compound  space group  case  functional  remark  result  experimental value
rock-salt silver chloride  Fm-3m  +1.6% axial strain in the [001] direction  DFT-LDA  -  ⟨ε∞⟩ 5.373; long-wavelength index of refraction (isotropic average) 2.318; double refraction (ne − no) -0.041  unstrained AgCl (Fm-3m): electronic permittivity = 3.97, refractive index = 2.071 (at 589.3 nm)
cubic magnesium arsenide (Mg₃As₂)  Pn-3m  -  DFT-LDA  -  volume 23 Å³/atom  volume = 22.70 Å³/atom (diffraction)
monoclinic Cd₄S₂SeTe  Cm  -3% biaxial strain parallel to (001), zero out-of-plane strain  r2SCAN meta-GGA  -  calculated VBM–CBM gap 0.9 eV  -
AsSb3  Cm  -1% biaxial strain in the (100) plane  r2SCAN meta-GGA  -  DOS near EF (about ±0.2 eV) 0.077 states/eV per atom  -
orthorhombic ordered W₀.₇₅Mo₀.₂₅S₂  Imm2  (010)-plane biaxial strain: -1%  r2SCAN meta-GGA  -  calculated Eg^dir 1.603 eV  W0.75Mo0.25S2 (alloy, P63/mmc): optical gap = 1.9 eV (1 layer, reflectance contrast at room temperature)
rhombohedral antimony arsenide (SbAs)  R3m  -  r2SCAN+D3(BJ)  -  calculated VBM–CBM gap 0.0 eV  band gap = 0 eV (metallic, no gap)
Mn2Ni3Au3  P-4m2  -  DFT (PBEsol)  -  E_f 0.0 eV/atom  -
rhombohedral Sn₂Zn₃Pt₃  R3m  -  RPBE  -  DOS near EF (about ±0.2 eV) 0.331 states/eV per atom  -
beta-tin selenide  Cmcm  uniaxial ε_[100] = -3%, ε⊥ = 0  LDA (VWN)  doubtful  calculated VBM–CBM gap 0.0 eV  unstrained SnSe (orthorhombic alpha-SnSe, Pnma): band gap = 0.96 eV (single crystal, 300 K)
BaCO3  Pnma  -  PBEsol+D3  doubtful: it includes the strain energy of another functional's geometry  E_f -2.3 eV/atom  formation enthalpy = -1216.3 kJ/mol (witherite, 298 K)
tetragonal CoFe₂Ru  P4/mmm  -  DFT (PBEsol)  -  net spin moment 2.0 Bohr magnetons per atom  -
wurtzite GaN  P63mc  +1% biaxial strain in the (0001) plane  DFT (PBEsol)  -  static dielectric constant κ 11  unstrained GaN (hexagonal, P63mc): static permittivity = 9 (298 K)
monoclinic TiZr₂N₃  P2/m  -  PET-OMat-S (machine-learned potential)  without LO-TO splitting  maximum zone-center phonon frequency (no LO-TO splitting) 575 cm⁻¹  -
hexagonal CuK₅Se₃  P-62m  -  HSE06 hybrid DFT  -  calculated Eg^dir 1.667 eV  -
α-magnesium chloride  -  at 4 GPa  DFT-LDA  -  calculated Eg^dir 5.556 eV  MgCl2 (R-3m) at ambient pressure: band gap = 7.5 eV (estimated from Cl K X-ray emission and absorption spectra)
hexagonal Fe₃Li₂TeO₈  P6₃mc  +2.25% biaxial strain parallel to (0001), zero out-of-plane strain  DFT (PBE)  -  near-EF spin polarization -43.10 %; maximum atom-resolved spin moment 3.876 μ_B; average in-plane normal stress (+ tensile, − compressive) 5.035 GPa  -
orthorhombic V₂WNbO₈  Cmm2  (100)-plane biaxial strain: -2.4%  SevenNet-0 (machine-learned potential)  doubtful: it relaxed to a cell whose proportions differ from the given one's by over 8%  strain energy Es 18.92 meV/atom; average in-plane normal stress (+ tensile, − compressive) -11.55 GPa  -
VReSTe3  P3m1  -  r2SCAN+D3(BJ)  -  volume 23 Å³/atom  -
triclinic Cr₃CoLi₂O₈  P-1  -  r2SCAN meta-GGA  -  net spin moment 0.5 Bohr magnetons per atom  -
tetragonal Ta₃HfSe₈  I-42m  -  DFT (PBE)  doubtful  DOS near EF (about ±0.4 eV) 0.786 states/eV per atom  -
Li2CdMn3O8  R-3m  -  PBE+U  -  net spin moment 0.6 Bohr magnetons per atom  -
orthorhombic ordered Mg₀.₅Zn₀.₅O  Pmn2₁  -2% axial strain in the [010] direction  revPBE+D3  without LO-TO splitting  maximum zone-center phonon frequency (no LO-TO splitting) 541 cm⁻¹  -
orthorhombic Hf₂Mg₃O₇  Cmc2₁  (001)-plane biaxial strain: +1.5%  DFT (PBEsol)  -  hole eff. mass (directional harmonic avg.) 0.942 mₑ; strain energy Es 4.199 meV/atom; average in-plane normal stress (+ tensile, − compressive) 4.163 GPa  -
tin diselenide (SnSe₂)  -  atomically thin sheet  DFT (PBE)  -  valence band maximum below the vacuum level 6.0 eV  -
monoclinic BiSbS₃  C2/m  -  HSE06 hybrid DFT  -  calculated VBM–CBM gap 1.6 eV  -
tetragonal FeNaKF₄  I4mm  -  PBE0  -  net spin moment 0.0 Bohr magnetons per atom  -
monoclinic CrTi₄C₅  C2/m  -  DFT (PBE)  -  volume 10 Å³/atom  -
half-Heusler BiCuMg  -  +2.25% biaxial strain parallel to (110), zero out-of-plane strain  r2SCAN meta-GGA  -  DOS near EF (about ±0.2 eV) 0.170 states/eV per atom; average band velocity magnitude at EF 7.236 10⁵ m/s; strain energy Es 9.866 meV/atom; average in-plane normal stress (+ tensile, − compressive) 3.043 GPa  -
Li2H6SeSO10  P1  -0.8% biaxial strain in the (010) plane  r2SCAN+D3(BJ)-ATM  doubtful: this method may have relaxed the cell to another structure than the given one  electron effective mass m* 0.84 mₑ  -
MgZnSe2  P4/mmm  -  DFT (PBEsol)  -  wavenumber of the lowest-lying optical phonon at the Brillouin zone centre (negative if imaginary) 57.29 cm⁻¹  -
ilmenite zinc metastannate  -  -  DFT-LDA  -  volume 11 Å³/atom  -
BN  P-6m2  -0.8% biaxial strain in the (0001) plane  rev-vdW-DF2  doubtful  c 6.474 Å  unstrained BN (α, hexagonal, P-6m2): a = 2.504, c = 6.661 Å